DFT results

| formula | symmetry | system | functional | remark | result | experiment |
|---|---|---|---|---|---|---|
| Ag6SiO4(SO4) | I41/amd | - | r2SCAN meta-GGA | - | ρ 6.39 g/cm³; formation energy with respect to competing phases -13 meV atom⁻¹; cohesive energy 4.05 eV atom⁻¹ | - |
| LuZrSb | I4/mmm | - | r2SCAN meta-GGA | the magnetic order is undecided | maximum atomic magnetic moment μ_max 0.03 μ_B; Js 0.02 T; spin polarization ratio at the Fermi energy (absolute value) 11 %; magnetic energy difference ΔE = E_other − EFM (lowest-energy other order) 0.0 meV per magnetic atom | - |
| inverse spinel Fe2NiO4 | No. 74 | - | HSE06 hybrid DFT | - | maximum IR mode intensity calculated with HSE06 925 km/mol per formula unit; total IR intensity per unit volume (HSE06) 78.54 km/mol per Å³; fraction of the total IR intensity in the strongest line (HSE06) 16 %; highest zone-centre vibrational wavenumber from HSE06, excluding the LO shift 716 cm-1 | Fe2NiO4 (alloy, Fd-3m): highest zone-centre phonon 705 cm⁻¹ (295 K, polarized Raman) |
| monoclinic Zn2HgS3 | No. 9 | - | r2SCAN meta-GGA | - | cell volume per atom 21.5 Å³/atom | - |
| orthorhombic CuLi3O2F2 | No. 65 | - | r²SCAN+U+rVV10 | - | net spin moment 0.00 Bohr magnetons per atom | - |
| hexagonal MoTiN2 | No. 194 | - | r2SCAN meta-GGA | - | cell volume per atom 9.7 Å³/atom | - |
| rhombohedral Hf3N | No. 167 | - | r2SCAN meta-GGA | - | width of the hyperbolic energy window 0.00 eV; chroma C* 1; lightness L* 75; a* -1; colour coordinate b* 1; minimum plasma frequency over polarization directions 2.55 eV | - |
| SrGa2As2 | P2/m | (210) surface | r2SCAN meta-GGA | - | surface energy per unit area 0.48 J/m² | - |